EAM (force field) gives Mo6Ni7 (space group R-3m) (uniaxial strain ∥ [1-100]: +3%) a strain energy per atom of 8.540 meV/atom and a uniaxial normal stress (compression negative) of 6.814 GPa.
SCAN predicts that CrHfMnO6 (space group P312) has a D(E) averaged from about 0.2 eV below to about 0.2 eV above EF of 0.347 states/eV per atom, a spin polarisation of the electronic states near the Fermi level of 100 % and a maximum atom-resolved spin moment of 2.708 μ_B.
DFT-LDA gives Co3Pd (space group Imm2) a D(E) averaged from about 0.2 eV below to about 0.2 eV above EF of 0.910 states/eV per atom, an avg. Fermi velocity vF of 3.337 10⁵ m/s, a spin polarisation of the electronic states near the Fermi level of -67.62 % and a maximum atom-resolved spin moment of 1.720 μ_B.
DFT (PBEsol) predicts that C3MoTaTi2 (space group P-1) has a cell volume per atom of 11.5 Å3/atom.
hybrid DFT (HSE06) gives NiAs-type SV a formation energy per atom of -0.98 eV/atom. In experiments on SV (P63/mmc), the formation enthalpy is -188 kJ/mol (B8, 298 K).
PBEsol+DMFT predicts that AuCu2GaSe4 (space group I-42m) (+2% (100) biaxial strain, out-of-plane dimension fixed) has a max. long-lived d moment (PM state) of 0.014 μ_B, a max. instantaneous d moment of 0.366 μ_B and a m*/m_band of 1.004.
optPBE-vdW predicts that YMnFeSi2 (space group F222) (I-4m2 order) has a D(E) averaged from about 0.4 eV below to about 0.4 eV above EF of 0.653 states/eV per atom, a spin polarisation of the electronic states near the Fermi level of -28.67 % and a maximum atom-resolved spin moment of 2.078 μ_B.
hybrid DFT (HSE06) gives thortveitite-type O7Si2Y2 (under 3 GPa) a unit-cell parameter a of 6.837 Å, a unit cell dimension b of 8.915 Å, a lattice parameter c of 4.701 Å, a crystal density of 4.095 g/cm^3, an average nearest-neighbor distance of 1.731 Å and an average Y-site bond length (6 nearest neighbors) of 2.253 Å. In the lab, O7Si2Y2 (C2/m) shows a = 6.9, b = 8.98, c = 4.72 Å (on the paper's own axes). In the lab, O7Si2Y2 (β, C2/m) at ambient pressure shows a density of 4.02 g/cm³ (theoretical (X-ray) density).
BEEF-vdW predicts that Ga4MnNi (space group P4/mmm) has a D(E) averaged from about 0.2 eV below to about 0.2 eV above EF of 0.503 states/eV per atom, a spin polarisation of the electronic states near the Fermi level of -17.53 % and a maximum atom-resolved spin moment of 2.371 μ_B.
DFT (PBEsol) gives AgH3K (space group I4/mmm) a formation energy per atom of -0.05 eV/atom.
MS1 gives ScAgCuAl (space group F-43m) a D(E) averaged from about 0.2 eV below to about 0.2 eV above EF of 0.393 states/eV per atom and an avg. Fermi velocity vF of 6.103 10⁵ m/s.
PET-OMat-S (machine-learned potential) predicts that Br6Ca2LiNa (space group R3) has a C44 of 10.93 GPa, a ν (Hill average) of 0.306, a longitudinal sound velocity vl (polycrystalline) of 3.210 km s⁻¹, a polycrystalline transverse sound velocity of 1.697 km s⁻¹ and a Debye temperature ΘD from the average sound velocity of 180.9 K.
PET-OMat-S (machine-learned potential) predicts that C2PbSeZr4 (space group P-6m2) has a formation energy per atom of -0.98 eV/atom.
hybrid DFT (HSE06) gives AgI6Na (space group P-1) (biaxially strained by -0.75% in the (001) plane) a computed Eg of 0.87 eV.
DFT-LDA predicts that AlCo2Ga2 (space group P-3m1) has a cell volume per atom of 12.9 Å3/atom.
DFT (PBEsol) predicts that AsCaMgPSr (space group Cmc21) (biaxially strained by +2.4% in the (100) plane) has a hole conductivity effective mass (directional harmonic mean) of 0.415 m_0, a strain energy per atom of 7.123 meV/atom and an average in-plane normal stress (+ tensile, − compressive) of 1.894 GPa.
DFT-LDA predicts that Pd2S2SeTe (space group P1) has a computed smallest direct gap of 0.586 eV.
DFT (r2SCAN) predicts that MnAl6 (space group Cmcm) (-2.25% uniaxial strain along [001], other dimensions held) has a D(E) averaged from about 0.4 eV below to about 0.4 eV above EF of 0.311 states/eV per atom, a strain energy per atom of 4.631 meV/atom and a uniaxial normal stress (compression negative) of -4.575 GPa.
mBEEF gives GaS (space group R-3m) (under 1 GPa) a hole conductivity effective mass (directional harmonic mean) of 0.482 m_0.
hybrid DFT (HSE06) gives Al3As2B3Sb4 (space group P3m1) (biaxially strained by -1.6% in the (0001) plane) a D(E) averaged from about 0.4 eV below to about 0.4 eV above EF of 0.082 states/eV per atom, a strain energy per atom of 5.930 meV/atom and an average in-plane normal stress (+ tensile, − compressive) of -2.804 GPa.
DFT (r2SCAN) predicts that scheelite-type AsLaO4 has a formation energy per atom of -2.65 eV/atom. When AsLaO4 (P21/c) is measured, the formation enthalpy is -1556.9 kJ/mol (298 K).
r²SCAN+D3(BJ) predicts that Cl2F6Os (space group R-3) (remark: doubtful) has a lattice parameter c of 9.402 Å.
PET-OMAD-S+D3(BJ) (machine-learned potential) predicts that Sr6N2BiAs (space group Fm-3m) has a cell volume per atom of 25.5 Å3/atom.
DFT (PBEsol) gives WSn4C5 (space group P3m1) a cell volume per atom of 15.2 Å3/atom.